Calculated properties

MnZnCo₄S₈ [No. 216]
functional: PET-OMat-S (machine-learned potential)
remark: without LO-TO splitting
top zone-centre optical mode: 385 1/cm

In₃PAs₂ [No. 156]
functional: PBE0
calculated band gap: 1.07 eV
measured: In3PAs2 (alloy, F-43m): band gap = 0.7 eV (0 K, transmission edge and photoluminescence)

PtNiCu₂ [No. 166]
functional: LAK
remark: doubtful: it includes the strain energy of another functional's geometry
formation energy from the elements: 0.01 eV per atom

La₂TeI₂, 2D sheet
functional: revPBE
density of electronic states g(E) within roughly 0.2 eV on either side of the Fermi level: 0.480 states/eV per atom

SrLaGaO₄ [No. 107], under biaxial strain of +1.5% in the (110) plane
functional: PET-OMat-S+D3(BJ) (machine-learned potential)
E(ε) − E(0): 4.942 meV/atom
avg. in-plane stress (+ = tension): 3.831 GPa

FeSb [No. 63], under biaxial strain of -1.6% in the (001) plane
functional: DFT (PBEsol)
first-shell Fe bond distance (max.): 2.574 Å
(001) out-of-plane strain: 1.269 %

HgMnSeTe [No. 166]
functional: rSCAN
density of electronic states g(E) within roughly 0.2 eV on either side of the Fermi level: 0.314 states/eV per atom
spin polarisation in the vicinity of the Fermi level: 37.87 %
largest atomic spin magnetic moment: 3.343 μB

FeSe [No. 129], under biaxial strain of -0.5% in the (001) plane
functional: rev-vdW-DF2
remark: doubtful
a-axis lattice constant: 3.624 Å
unit cell dimension c: 5.498 Å
density: 6.199 g cm⁻³
mean distance to the closest neighbouring atom: 2.299 Å
minimum distance from Se to its nearest neighbors: 2.299 Å
first-shell Se bond distance (max.): 2.299 Å
measured: unstrained FeSe (P4/nmm): density = 6.7 g/cm³ (300 K); unstrained FeSe (tetragonal PbO-type, P4/nmm): a = 3.784, c = 5.502 Å

ZnGeTe2 [R-3m]
functional: PET-MAD-S 1.6 (machine-learned potential)
G_H: 31.27 GPa
modulus of elasticity (Hill average): 78.31 GPa
single-crystal elastic constant C11: 94.55 GPa
single-crystal elastic constant C12: 32.74 GPa
single-crystal elastic constant C13: 31.66 GPa
single-crystal elastic constant C33: 92.54 GPa

WMo [No. 67], under biaxial strain of -1.5% in the (001) plane
functional: PW91
density of electronic states g(E) within roughly 0.2 eV on either side of the Fermi level: 0.556 states/eV per atom
average electron speed at the Fermi level: 7.452 10⁵ m/s

rhombohedral Sb [No. 166], pressurized to 4 GPa
functional: DFT (PBE)
remark: doubtful
density of electronic states g(E) within roughly 0.2 eV on either side of the Fermi level: 0.113 states/eV per atom

CuSnO3 [C2/m]
functional: DFT (PBEsol)
average Cu-site bond length (4 nearest neighbors): 1.962 Å